Computed values

Formula & Space group & Case & Functional & Remark & Result & experimental value \\
\hline
Ag & Fm-3m & - & PBEsol & - & Fermi velocity averaged over the Fermi surface 14.16 10⁵ m/s; unscreened plasma energy averaged over polarisation directions 9.204 eV; ρ0λ averaged over transport directions 8.339 10⁻¹⁶ Ω m² & plasma energy 9.1 eV (Drude, interband term separate) \\
Cs2HgO2 & I4/mmm & - & PBE & - & crystal density 5.489 g/cm^3; mean distance to the closest neighbouring atom 2.366 angstrom; lattice parameter along the a axis 4.542 angstrom; cell parameter along the c axis 14.62 angstrom; mean bond length between the Cs site and its 5 nearest neighbours 3.171 angstrom & a = 4.35, c = 14.51 Å (diffraction) \\
In4P3Sb & Amm2 & - & WC & - & mean atomic volume 27.5 Å³ per atom & - \\
ordered Ge0.1Si0.9 & No. 160 & (0001)-plane biaxial strain: +3% & LDA & - & lattice parameter along the a axis 3.957 angstrom; cell parameter along the c axis 46.42 angstrom; crystal density 2.576 g/cm^3; mean distance to the closest neighbouring atom 2.355 angstrom; shortest Si–neighbor distance in the first coordination shell 2.341 angstrom; d_max from Si to its first coordination shell 2.412 angstrom & - \\
AgCrO2 & C2/m & -2% biaxial strain in the (100) plane & PBEsol & - & d_max from Ag to its first coordination shell 2.080 angstrom; strain perpendicular to the (100) plane 2.175 % & - \\
ordered CdSe0.5Te0.5 & No. 156 & - & PBE+D3 & without LO-TO splitting & highest Γ-point phonon frequency 176 cm-1 & - \\
BGaNSb & No. 25 & - & PBE & - & mean atomic volume 17.9 Å³ per atom & - \\
CoNb2Ru3Ti2 & No. 69 & (100)-plane biaxial strain: -2.25%, cell clamped out of plane & PBEsol & - & mean distance to the closest neighbouring atom 2.613 angstrom; shortest Nb–neighbor distance in the first coordination shell 2.613 angstrom; d_max from Nb to its first coordination shell 2.628 angstrom & - \\
IMgNZn & No. 160 & P = 8 GPa & PBE & - & mean atomic volume 15.8 Å³ per atom & - \\
Bi2In2Ni3 & No. 12 & (100)-plane biaxial strain: +1.5% & optB88-vdW & - & N(E) within ~0.2 eV of EF 0.588 states/eV per atom & - \\
HgZn5Se6 & Pm & +1% biaxial strain in the (001) plane & SevenNet-l3i5 (machine-learned potential) & - & mean atomic volume 25.1 Å³ per atom & - \\
Ir3LaSi2 & No. 191 & P = 7.5 GPa & PET-MAD-S 1.6 (machine-learned potential) & - & mean atomic volume 16.2 Å³ per atom & - \\
BaO6SrZr2 & No. 38 & - & HSEsol & - & calculated band gap 4.74 eV & - \\
Hf2N4Si & No. 160 & - & PBEsol & - & mean atomic volume 11.4 Å³ per atom & - \\
ordered AlAs0.25P0.75 & No. 215 & at the lattice parameters of Ga4AsP3 & PBE & - & mean distance to the closest neighbouring atom 2.402 angstrom; mean bond length between the Al site and its 4 nearest neighbours 2.409 angstrom & - \\
AlAs2Ga2P & No. 119 & - & optB88-vdW & - & mean atomic volume 22.9 Å³ per atom & - \\
CsCl-type NiTi & - & P = 9 GPa & r2SCAN & without LO-TO splitting & highest Γ-point phonon frequency 235 cm-1 & - \\
Al2InO6Sc & No. 164 & - & TPSS & - & calculated smallest valence-to-conduction band gap at the same k-point 3.256 eV & - \\
GeMoO6Sr & No. 149 & - & PBE & - & mean atomic volume 13.8 Å³ per atom & - \\
O6PbSnTi2 & No. 123 & - & PBEsol & - & directionally averaged hole effective mass (harmonic mean) 0.403 mₑ & - \\
ordered SnS0.5Se0.5 & No. 166 & - & PBE & - & bulk modulus 51 GPa & - \\
Mg3AsBi & Cmme & at 1 GPa & r2SCAN+D3(BJ) & - & calculated band gap 0.00 eV & - \\
B2S2Te & No. 109 & P = 3 GPa & HSE06@PBE & - & calculated smallest valence-to-conduction band gap at the same k-point 2.706 eV & - \\
InS & No. 187 & (0001)-plane biaxial strain: +3%, cell clamped out of plane & PBE+D3(BJ) & without LO-TO splitting & highest Γ-point phonon frequency 270 cm-1 & unstrained InS (Pnnm): highest zone-centre phonon 317.6 cm⁻¹ (single crystal, 300 K, Raman scattering) \\
EuCo2Si2 & I4/mmm & - & LDA (VWN) & - & maximum spin magnetic moment on a single atom 6.534 μ_B & - \\
NbReS4 & No. 164 & - & PBE+D3(BJ) & - & crystal density 6.298 g/cm^3; mean distance to the closest neighbouring atom 2.422 angstrom; lattice parameter along the a axis 3.263 angstrom; cell parameter along the c axis 23.29 angstrom; mean bond length between the Nb site and its 6 nearest neighbours 2.455 angstrom & - \\
Ba3O9SnTi2 & No. 8 & at the lattice parameters of Pb3Ti2SnO9 & PBE & - & mean distance to the closest neighbouring atom 2.068 angstrom; mean bond length between the Ba site and its 8 nearest neighbours 2.771 angstrom & - \\
GaAlAsSb & P3m1 & - & PBE & - & me* 0.12 mₑ & - \\
Pb2InNbO6 & Amm2 & +2% biaxial strain in the (100) plane & PBE & - & me* 0.77 mₑ & - \\
CSi & No. 38 & (001)-plane biaxial strain: +1% & Tersoff (force field) & - & strain energy 2.483 meV/atom; mean in-plane stress σ∥ (positive = tensile) 3.657 GPa & - \\
Se2Si & No. 14 & - & PET-OMat-S (machine-learned potential) & doubtful: it includes the strain energy of another functional's geometry & E_form -0.41 eV per atom & Se2Si (Ibam): formation enthalpy -180 kJ/mol (298 K, thermochemical tables) \\
MoVP2I2 & P-6m2 & - & r2SCAN+rVV10 & - & calculated band gap 0.00 eV & - \\